When a Zr_Hf center in Hf-Ti-Cu compound HfTiCu [P4/mmm] (1 in 8) is calculated with DFT-HSE06, the N(E) within ~0.4 eV of E_F is 0.432 states/eV per atom. When As1 Cd1 Ge1 P1 [I212121] is calculated with DFT-PBEsol, the VRH shear modulus G is 32.90 GPa, the E_Hill is 84.98 GPa, the polycrystalline Poisson's ratio ν (Hill average) is 0.291, the polycrystalline P-wave velocity is 4.664 km s⁻¹, the transverse wave speed c_T in a polycrystalline solid is 2.531 km s⁻¹ and the elastic-constant Debye temperature T_D is 293.5 K. We ran DFT-r2SCAN on the Ir-Rh-Co compound IrRh6Co7 [P3m1] and found that its a is 2.637 angstrom and its lattice constant c is 29.22 angstrom. When an As_Nb center in m-lanthanum niobate (1 in 4) is calculated with PET-OMat-S (machine-learned potential) (remark: doubtful), the substitutional energy is 4.44 eV. We ran DFT-r2SCAN on a Rh_Co center (next to 8 Co, 2 Ta and 2 Ti) in Ti-Ta-Co-Pt compound Ti2TaCo7Pt2 [P2/m] (1 in 14) and found that its substitutional energy is -0.73 eV. When Hf4PtS10 [C2/m] is calculated with DFT (LDA), the computed energy band gap is 1.03 eV. We ran DFT-PBEsol on a Ge_Al center (next to 6 Pt and 6 W) in W-Pt-Al compound WPtAl [I-4m2] (1 in 8) and found that its substitutional energy is 0.85 eV. We ran DFT-PBEsol on an As_O center (next to 2 Ge and 1 Sn) in Ge1 O4 Sn1 [Cmmm] (1 in 16) and found that its substitutional energy is 6.35 eV. When S4 Se2 Sn3 [R3] is calculated with MS-PBEl (remark: doubtful: it includes the strain energy of another functional's geometry), the enthalpy of formation is -0.33 eV atom⁻¹. We ran DFT-r2SCAN on a V_Rh⁰ center in Rh-Pd-Sn compound Rh2PdSn [I4/mmm] (32-atom cell) and found that its N(E) within ~0.4 eV of E_F is 1.004 states/eV per atom. When Pt2AgB (platinum silver boride) [P21/m] is calculated with DFT-HSE06, the N(E) within ~0.2 eV of E_F is 0.182 states/eV per atom. When a Ce_Ba center in Ba2LaTaO6 (barium lanthanum tantalum oxide) [R-3] (12.5% Ce) is calculated with DFT-r2SCAN, the maximum local spin moment is 1.222 Bohr magnetons. When a V_Sc⁰ center in a sheet of C1 F2 Sc2 (35-atom cell) is calculated with DFT-HSE06 (remark: doubtful), the net spin magnetization integrated over the cell is 1 Bohr magnetons. When an In_Ga center (4-fold site) in Al1 Ga4 N3 P2 [C2] (1 in 12) is calculated with GW (G0W0@PBE), the computed widest gap in the density of states around E_F is 2.127 eV and the computed occupied-unoccupied gap is 2.127 eV. We ran DFT-HSE06 on a Ru_Mo center in scheelite-type barium molybdate [I41/a] (1 in 8) (remark: doubtful) and found that its computed widest gap in the density of states around E_F is 2.551 eV. As measured, undoped BaMoO4 (I41/a) has a band gap of 4.43 eV (Urbach fit of absorption edge). We ran DFT-r2SCAN on Se substituting for P in K2NaInP2 [C2/c] (1 in 8) (remark: doubtful: it includes the strain energy of another functional's geometry) and found that its substitutional energy is -0.52 eV. When a (110) thin film of Ta-Cr compound Ta3Cr (about 9 Å thick, with Mn for the outermost Cr) is calculated with DFT-PBEsol, the work function φ is 4.63 eV. When the (010) surface of Ni2Zr3Ge4 [C2/m] (6.0 Å film) is calculated with DFT-r2SCAN, the work function φ is 4.33 eV. We ran DFT-PBEsol on a neutral Si vacancy (site 3 of 6) in Si8C7Ge [Pmm2] (64-atom cell, from the pure elements) and found that its E_f is 5.74 eV. We ran DFT-r2SCAN on the (100) facet of Mg-Sc compound Mg5Sc3 [I4/mmm] (7.5 Å film) and found that its specific surface energy is 1.08 J/m^2. When a (001) thin film of Y2C (diyttrium carbide) (about 8 Å thick, with Lu for the outermost Y) is calculated with DFT-HSE06, the work function φ is 2.84 eV. When a Si_As center (site 1 of 3) in As3 Br1 O6 Pb2 [P21/m] (1 in 12) is calculated with DFT-PBEsol (remark: doubtful: differences from other cells or methods may come from unequal k-meshes, smearings or other settings), the maximum local spin moment is 0.134 Bohr magnetons. When a neutral La vacancy in Ba2LaNbO6 [I4/m] (40-atom cell) is calculated with DD-RSH-CAM, the computed occupied-unoccupied gap is 2.001 eV, the net spin magnetization integrated over the cell is 3 Bohr magnetons and the maximum local spin moment is 0.651 Bohr magnetons. We ran r2SCAN+rVV10 on Sc8C3N [R-3m] and found that its N(E) within ~0.4 eV of E_F is 0.579 states/eV per atom. We ran DFT-r2SCAN on AlB2-type ScB2 [P6/mmm] and found that its a is 3.142 angstrom, its lattice constant c is 3.527 angstrom, its density is 3.666 g cm⁻³, its average nearest-neighbor distance ⟨d_NN⟩ is 2.053 angstrom and its shortest interatomic distance d_min is 1.814 angstrom. Experimentally, it has a = 3.148, c = 3.515 Å (298 K) and a density of 3.67 g/cm³ (hexagonal). We ran HISS+SOC on the (100) facet of CsLi2Sb (cesium lithium antimonide) [Pmmn] (19.1 Å film) and found that its electron affinity χ is 2.08 eV. When a Bi_Te center (site 1 of 3) in a sheet of Pt4 S2 Se3 Te3 (1 in 6) is calculated with SCAN+rVV10 (remark: doubtful: it includes the strain energy of another functional's geometry), the substitutional energy is 0.43 eV. We ran DFT-PBEsol on a neutral Y vacancy (5-fold site) in YC [C2/m] (24-atom cell) and found that its N(E) within ~0.4 eV of E_F is 0.522 states/eV per atom. We ran DFT-r2SCAN on the Mg-Hf-Zr-Pd compound MgHfZrPd [P4mm] and found that its cell volume per atom is 19.9 Å³/atom. When Cd1 Li2 Se1 Si1 Te3 [Cm] is calculated with DFT-HSE06, the bulk elastic modulus is 31 GPa. We ran DFT-HSE06 on In2 La1 Sc2 Y1 Zn2 [P-4m2] and found that its N(E) within ~0.4 eV of E_F is 0.588 states/eV per atom, its VRH shear modulus G is 31.94 GPa, its E_Hill is 81.70 GPa, its maximum zone-centre vibrational frequency of the computational cell is 204.4 1/cm, its polycrystalline Poisson's ratio ν (Hill average) is 0.279 and its polycrystalline P-wave velocity is 4.230 km s⁻¹. We ran DFT-HSE06 on a Ge_P⁰ center in Ge3 P4 [P-43m] (28-atom cell, Ge-rich) (remark: doubtful: it includes the strain energy of another functional's geometry) and found that its E_f is 1.05 eV.